Calculated properties

* Ba2YGaTe5 (Cmc21): LAK computed minimum vertical gap between the valence and conduction bands 0.93 eV; vs expt.: band gap 1.08 eV (powder, diffuse reflectance)